We ran GFN1-xTB (tight binding) on Ga2Al2NP3 (P3m1) (+3% uniaxial strain parallel to [0001]) and found that its V/N is 20.1 Å3/atom.
When KLi2LaI6 (R3) is calculated with MACE-MPA-0 (machine-learned potential), the V/N is 40.1 Å3/atom.
We ran LDA on ZnGeIn2O5 (P3m1) and found that its V/N is 12.1 Å3/atom.
When ScRh4Al3 (R-3m) is calculated with HISS, the V/N is 13.8 Å3/atom.
When In5Ga3Te4Se4 (P3m1) is calculated with MACE-MPA-0+D3(BJ) (machine-learned potential), the V/N is 30.5 Å3/atom.
When Ga2AlN2P (P6_3mc) is calculated with r2SCAN+rVV10, the V/N is 13.9 Å3/atom.
We ran PBEsol on MgSc3Pt2 (P4/mmm) and found that its V/N is 18.8 Å3/atom.
We ran PBEsol on MnFe2Pd2Ni7 (Pmm2) (+3% biaxial strain in the (001) plane) and found that its V/N is 11.8 Å3/atom.
When Pb4SnSe4Te (R3m) is calculated with PET-OMAD-S (machine-learned potential), the V/N is 29.0 Å3/atom.
As measured, C5H10N2NiO8 (P-1) at ambient pressure has a volume of 9.37 Å³/atom (200 K, diffraction). When C5H10N2NiO8 (P-1) (at 4 GPa) is calculated with LDA, the V/N is 7.6 Å3/atom.
When MnFeCo6 (Cmmm) is calculated with PET-OMat-S (machine-learned potential), the V/N is 10.3 Å3/atom.
When Ca2VO4 (I-42d) (magnetic ordering: ferromagnetic) is calculated with r2SCAN, the V/N is 15.0 Å3/atom.
When Rh7Zn (Fm-3m) is calculated with MS-PBEl, the V/N is 13.6 Å3/atom.
When YIr2In (P6_3/mmc) is calculated with r2SCAN, the V/N is 19.8 Å3/atom.
We ran r2SCAN on MgGaB4 (Immm) and found that its V/N is 9.3 Å3/atom.
Measurements on C5H3I2N (Fmm2) at ambient pressure find a volume of 16.30 Å³/atom (148 K, diffraction). When C5H3I2N (Fmm2) (at p = 1 GPa) is calculated with HSE06+D3, the V/N is 15.5 Å3/atom.